| Crystal | Space group | System | Theory | Remark | Result | measured |
|---|---|---|---|---|---|---|
| AgMg2AlS4 | Pmn21 | temperature: 300 | HSE | - | κL along the highest-κL direction (BTE, HSE06, 300 K) 3.33 W m⁻¹ K⁻¹; directionally averaged lattice thermal conductivity κL of the isotopically pure crystal at 300 K from the HSE06 phonon BTE 3.04 W m⁻¹ K⁻¹; relative contribution of four-phonon processes to the scattering of heat-carrying modes at 300 K, from the Boltzmann transport equation with HSE06 17.9 %; phonon mean free path at 50% cumulative lattice thermal conductivity at 300 K (BTE, HSE06) 110.6 nm; lattice contribution to the a-axis thermal conductivity at 300 K (HSE06 + BTE) 3.33 W m⁻¹ K⁻¹; b-axis lattice thermal conductivity at 300 K (HSE06, phonon BTE) 2.62 W m⁻¹ K⁻¹ | - |
| Zr₃O | Cmmm | - | r²SCAN | - | ρ 6.76 g/cm3; ΔE vs. competing phases -9 meV per atom; crystal binding energy relative to isolated atoms 6.49 eV atom⁻¹; D(EF) 0.44 per eV per atom | - |
| RuTi₅ | C2/m | (111)-oriented surface | r²SCAN | - | surface energy σ 2.23 J m-2 | - |
| GaCoMn | P3̄m1 | (011̄2)-oriented surface | r²SCAN | - | surface energy σ 1.59 J m-2 | - |
| InCu₂BSe₄ | I4̄ | - | HSE | - | calculated Eg (direct) 1.72 eV | - |
| V₆SnO₁₂ | R3̄ | - | r²SCAN | the magnetic order is undecided | maximum on-site magnetic moment 1.33 μ_B; μ_0M_s 0.61 T; modulus of the electron spin polarization P(EF) 100 %; energy of the lowest non-ferromagnetic order relative to the ferromagnetic state 1 meV per magnetic atom | - |
| InNiY | P6̄2m | - | r²SCAN | - | net magnetic moment μ 0.00 μ_B/atom | - |
| SmTlTe₂ | R3̄m | - | r2SCANh, of the electrons alone, at long wavelengths | - | birefringence Δn 0.044; refr. index 2.890 | - |
| Ga₄RhLa | Cmcm | - | r2SCAN+rVV10 | - | ρ 7.66 g/cm3; ΔE vs. competing phases 49 meV per atom; crystal binding energy relative to isolated atoms 4.40 eV atom⁻¹; D(EF) 0.29 per eV per atom | - |
| chalcopyrite ZnSiAs₂ | - | - | an optimally tuned hybrid (PBE-based) | - | short-range HFX fraction αSR (tuned) 26.5 %; Wannier spread Ω of the orbital used for tuning 3.25 Å² | - |
| inverse perovskite InLa₃O | - | - | isotropic Eliashberg theory in PBEsol | - | isotropic Migdal–Eliashberg critical temperature 0.0 K | superconducting temperature = 10 K (perovskite) |
| Zn₂GeSiP₄ | I4̄ | - | r²SCAN | - | largest eigenvalue of κ_lat (r2SCAN, phonon BTE, T = 300 K) 31.45 W m⁻¹ K⁻¹ | - |
| Cu2MnSiS4 | I-4 | - | HSE | - | calculated bandgap energy 2.78 eV | - |
| B1 CaTe | - | - | derived from AMSET without the carriers' screening of phonons (r2SCAN's bands fitted to HSE06's, with spin-orbit coupling), and from the phonons' Boltzmann equation (r2SCAN+rVV10) | - | maximum n-type thermoelectric figure of merit at 600 K (κL scaled from 300 K) 0.122 | - |
| double perovskite MoMnBa₂O₆ | - | - | r2SCAN+U | without LO-TO splitting | highest Γ-point phonon frequency 775 cm⁻¹ | - |
| Ag₉K₃Sb₄S₁₂ | I4̄ | - | r²SCAN | - | ρ 4.70 g/cm3; ΔE vs. competing phases 7 meV per atom; crystal binding energy relative to isolated atoms 3.10 eV atom⁻¹ | - |
| Sc₆Sb₅Te | C2/m | - | r²SCAN | - | net magnetic moment μ 0.00 μ_B/atom | - |
| Cu₅FeSc₆ | Immm | - | Meep, on r2SCAN | - | contrast of the reticle's dense line/space pattern 93.7 %; mask's best-focus shift between two pitches 8.6 nm | - |
| corundum-type Ta₂Mg₄O₉ | P3̄c1 | - | Boltzmann equation in r2SCAN | - | fraction of the phonon thermal conductivity carried by interband tunneling at 300 K (r2SCAN BTE) 6.94 %; r2SCAN Boltzmann-transport lattice thermal conductivity anisotropy (highest/lowest direction) at 300 K 1.09; 300 K lattice thermal conductivity (LTC) in the lowest-κ direction from r2SCAN Boltzmann transport calculations 7.50 W m⁻¹ K⁻¹; average phonon broadening relative to mode frequency at 300 K from the BTE with the r2SCAN functional 1.61 %; average κL at 300 K (BTE, r2SCAN) 7.73 W m⁻¹ K⁻¹; direction-averaged κL (r2SCAN, 300 K, 20 nm grains) 2.58 W m⁻¹ K⁻¹ | - |
| MnFe₂Si | F4̄3m | - | r²SCAN | - | V/N 11.8 Å³/atom | MnFe2Si (Fm-3m): volume = 10.92 Å³/atom (diffraction) |
| TaBiBa₂O₆ | C2/m | - | r²SCAN | - | calculated bandgap energy 2.84 eV | TaBiBa2O6 (R-3): band gap = 3.2 eV (film, 40 nm, optical absorption) |
| RbZnBr3 | Cmc21 | - | r2SCAN+rVV10 | - | V/N 32.1 Å³/atom | - |
| HfCaO₃ | R3c | - | HSE | - | calculated Eg (direct) 6.41 eV | - |
| PdCo₇ | Fm3̄m | - | r²SCAN | - | maximum on-site magnetic moment 2.04 μ_B; μ_0M_s 1.74 T; modulus of the electron spin polarization P(EF) 66 %; energy of the lowest non-ferromagnetic order relative to the ferromagnetic state 119 meV per magnetic atom | - |
| W₅Nb₄ | I4/mmm | - | r²SCAN | - | enthalpy of formation -0.04 eV atom⁻¹ | - |
| Zr₃Ho₄O₁₂ | P1̄ | - | r2SCAN+rVV10 | 4f moments left out | net magnetic moment μ 0.00 μ_B/atom | - |
| AuRh₅Mg₆ | Cmmm | - | r²SCAN | - | shear modulus μ 61 GPa; modulus of elasticity in tension 157 GPa | - |
| Hg2ZnS3 | Imm2 | - | HSE06, with r2SCAN's spin-orbit correction | - | calculated photodiode band gap 1.13 eV | - |
| spinel Al₂CdO₄ | Fd3̄m | - | r²SCAN | - | V/N 10.5 Å³/atom | - |
| Zn₄TeSe₃ | R3m | - | r2SCAN+rVV10 | - | aa component of the lattice thermal conductivity tensor at 300 K (BTE with r2SCAN force constants) 13.08 W m⁻¹ K⁻¹; κ_lat,b (300 K, BTE, r2SCAN) 13.08 W m⁻¹ K⁻¹; c-axis κ_lat at 300 K from first-principles Boltzmann transport (r²SCAN) 10.22 W m⁻¹ K⁻¹; Λ at κ_cum/κL = 0.5 (r2SCAN phonon BTE, 300 K) 126.5 nm; directionally averaged lattice thermal conductivity κl at 300 K for a monoisotopic composition (Peierls–Boltzmann equation, r2SCAN) 12.67 W m⁻¹ K⁻¹; proportion of heat-carrying phonon scattering due to four-phonon interactions in an r2SCAN BTE calculation at 300 K 17.0 % | - |
| NbHfC₂ | R3̄m | - | r²SCAN | - | r2SCAN superconducting gap anisotropy on the Fermi surface 34 %; ξ0 (clean limit, r2SCAN) 98 nm; clean-limit London penetration depth (r2SCAN) 43 nm; λ⟨ω²⟩ (r2SCAN) 1286 meV²; logarithmic average phonon frequency ω_log in r2SCAN 30.8 meV | - |
| AgCuZnSiTe4 | I-4 | - | r²SCAN | - | shear modulus μ 23 GPa; modulus of elasticity in tension 59 GPa | - |